Within r2SCAN, the (100) surface plane of orthorhombic NiGe (film thickness 10.8 Å) is found to have a density of states within about 0.2 eV of the Fermi energy of 0.428 states/eV per atom. A nanosheet of SnHfSeSTe2 was studied in PBEsol, where its ΔH_f equals -0.61 eV atom⁻¹. A substitutional Sc impurity at the In site in AlInN2 [No. 156] (1/9 substitution) was studied in PBE, where its substitutional energy equals -3.62 eV. Within PBEsol, a (001) thin film of YSb (t ≈ 12 Å, outermost Y atoms replaced with Lu) is found to have an electron work function of 4.30 eV. GaAl4Sb5 [Imm2] was studied in PBE0@PBE, where its computed bandgap equals 2.12 eV. Experiment gives Al0.8Ga0.2Sb (alloy, F-43m) a band gap of 1.49 eV (300 K, cast ingot, p-type 8.6e17 to 2.8e18 cm-3, optical). A substitutional Bi impurity at the Sn site in ordered chalcopyrite SnZnP2 (1/8 substitution) was studied in PBE (remark: doubtful), where its total spin magnetic moment of the cell equals 0.103 μ_B and its highest spin moment of any atom equals 0.017 μ_B. Within PET-MAD-S 1.6 (machine-learned potential), CsKH2F4 [I422] (remark: without LO-TO splitting) is found to have a highest-frequency Γ mode without LO–TO splitting of 1497 cm⁻¹. The (100) surface plane of SnPb2Se3 [No. 71] (film thickness 10.7 Å) was studied in r2SCAN, where its electron work function equals 4.12 eV. A neutral Si vacancy (site 2 of 2) in GdScSi2 [Amm2] (28-atom cell) was studied in PBE, where its density of states within about 0.4 eV of the Fermi energy equals 0.731 states/eV per atom, its spin polarization near the Fermi level equals -11.42 %, its total spin magnetic moment of the cell equals 50.81 μ_B and its highest spin moment of any atom equals 7.005 μ_B. A substitutional W impurity at the Zr site in TiZrN2 [No. 166] (12.5% W-doped) was studied in PBEsol, where its a equals 3.088 Å, its lattice parameter c equals 30.33 Å, its mean dopant-site bond length (CN = 6) equals 2.212 Å and its ΔV_atom/V_atom equals -1.224 %. Within HSE06, TiSiO4 [No. 109] (remark: doubtful: it includes the strain energy of another functional's geometry) is found to have an enthalpy of mixing ΔH_mix from the P42/mnm end members TiO2 and SiO2 of 82.94 meV per atom. BN [No. 42] was studied in non-SCC DFTB+LJ (tight binding), where its hole effective mass m_h* harmonically averaged over directions equals 1.005 m_e. Within LDA, the (10-10) surface of MnBi [P63/mmc] (14.9 Å film) is found to have a density of states within about 0.2 eV of the Fermi energy of 0.569 states/eV per atom, a spin polarization near the Fermi level of -8.37 % and a highest spin moment of any atom of 3.544 μ_B. The (001) surface of AlN [Fm-3m] (6.1 Å film) was studied in PBEsol+D3 (remark: doubtful: it includes the strain energy of another functional's geometry), where its specific surface energy equals 1.96 J/m2. Al4PAsSb2 [No. 8] was studied in r2SCAN, where its ΔH_f equals -0.40 eV atom⁻¹. Within PBEsol, a neutral missing O atom (site 5 of 5) in In2GeSiO7 [No. 8] (33 atoms per supercell) is found to have a maximum host-atom displacement Δr_max of 0.287 Å. NiCo2Fe [No. 123] was studied in PBEsol, where its density of states within about 0.4 eV of the Fermi energy equals 0.945 states/eV per atom, its spin polarization near the Fermi level equals -59.69 % and its highest spin moment of any atom equals 2.700 μ_B. The (11-20) surface of wurtzite CdTe [P63mc] (9.2 Å film) was studied in PBE, where its electron affinity χ equals 3.64 eV. Experiment gives CdTe (F-43m) an electron affinity of 4.2 eV. Within LAK, the (010) surface of monoclinic HfO2 [P21/c] (10.3 Å film) (remark: doubtful: it includes the strain energy of another functional's geometry) is found to have a specific surface energy of 2.95 J/m2. Within SevenNet-l3i5 (machine-learned potential), a neutral missing F atom in silver subfluoride (Ag2F) [No. 164] (27-atom supercell, F-rich conditions) is found to have a formation energy of 2.98 eV. The (0001) surface of beta-Si3N4 [P63/m] (7.3 Å film) was studied in optB88-vdW, where its ionization potential equals 6.03 eV. Within PBEsol, Zn4HgMgO6 [No. 8] is found to have a mean nearest-neighbour (NN) distance of magnesium for a coordination number of 4 of 1.970 Å and a mean nearest-neighbour (NN) distance of mercury for a coordination number of 4 of 2.222 Å. zircon-type VLuO4 was studied in r²SCAN+rVV10, where its volume equals 12.6 Å^3/atom. In experiments on it, the volume is 12.80 Å³/atom (298 K, diffraction). InB2Al3N6 [No. 1] was studied in HSE06@PBE (remark: doubtful: the cells may differ in a second way, such as a distortion that only some of them made, so their differences needn't come from the stated change), where its computed bandgap equals 3.94 eV. Within PBE+D3(BJ), a substitutional Te impurity at the S site (next to 1 Pt and 2 Sn) in PtSnS4 [No. 10] (1/16 substitution) is found to have an a of 5.395 Å, a unit cell dimension b of 3.650 Å, a lattice parameter c of 6.294 Å, a mean dopant-site bond length (CN = 3) of 2.800 Å and a ΔV_atom/V_atom of 2.828 %. A neutral missing Cu atom in gamma-CuTi (32 atoms per supercell) was studied in PBE (remark: doubtful: the result may have an error that comes from the set-up or the analysis), where its average outward displacement of the defect's nearest neighbors equals -0.044 Å. Within PBEsol+D3(BJ), the (110) surface of rock-salt BaS [Fm-3m] (11.4 Å film) is found to have an ionization potential of 3.73 eV. When BaS (cubic, Fm-3m) is measured, the ionisation energy is 4.9 eV (298 K, photoelectric threshold). Within PBE, the (001) surface of TaNb2C3 [Immm] (9.5 Å film) is found to have a mean nearest-neighbor separation of 2.168 Å, a film thickness (nucleus to nucleus) of 7.905 Å and a closest atom–atom distance of 2.093 Å. Within r2SCAN, the (11-20) surface plane of Al2Ga2InSb5 [No. 160] (film thickness 6.6 Å) is found to have an ionization potential of 4.95 eV. The (11-20) surface plane of SnSi5 [No. 156] (hydrogen-terminated film, 7.9 Å thick) was studied in r2SCAN, where its ionization potential equals 4.83 eV. Within PBE, AlLaO3 [No. 74] is found to have a ΔH_f of -3.32 eV atom⁻¹. Experiment gives AlLaO3 (perovskite, R-3c) a formation enthalpy of -1801.6 kJ/mol (298 K). A substitutional S impurity at the P site (site 2 of 2) in Ti2P [No. 157] (1/9 substitution) was studied in PBE (remark: doubtful), where its density of states within about 0.4 eV of the Fermi energy equals 0.788 states/eV per atom.